Computed values

sphalerite (zinc sulfide); r2SCAN+rVV10; r2SCAN phonon thermal conductivity in the a direction at 300 K from Boltzmann transport theory 38.61 W/m-K; b-axis lattice thermal conductivity at 300 K from the Boltzmann transport equation with r2SCAN 38.61 W/m-K; c-axis phonon thermal conductivity κ$_{ph}$ at T = 300 K (Boltzmann transport equation, r²SCAN meta-GGA) 38.61 W/m-K; phonon mean free path at 50% cumulative lattice thermal conductivity at 300 K (BTE, r2SCAN) 308.2 nm; isotropic average of the lattice thermal conductivity tensor at 300 K without isotopic disorder (phonon Boltzmann equation, r2SCAN meta-GGA) 44.44 W/m-K; four-phonon scattering rate of heat-carrying phonons normalized to their total rate at 300 K (Boltzmann equation, r2SCAN functional) 20.6 %; vs experiment: thermal conductivity = 0.27 W/(cm K) (cubic, 300 K), thermal conductivity = 0.264 W/(cm K), or 26.4 W/(m K) (zincblende, 273 K)
Sr$_{2}$P$_{6}$O$_{17}$ (space group P2$_{1}$); DFT-r2SCAN; modulus of rigidity (G) 27 GPa; modulus of elasticity in tension 63 GPa
MgMnF$_{5}$ (space group C2/c); r2SCAN+U (remark: without LO-TO splitting); highest Γ-point phonon frequency 670 cm⁻¹
Cs$_{2}$SnSe$_{3}$ (space group C2/m); r2SCAN+rVV10; volume per atom 39.3 A^3/atom; vs experiment: volume = 41.20 Å³/atom (diffraction)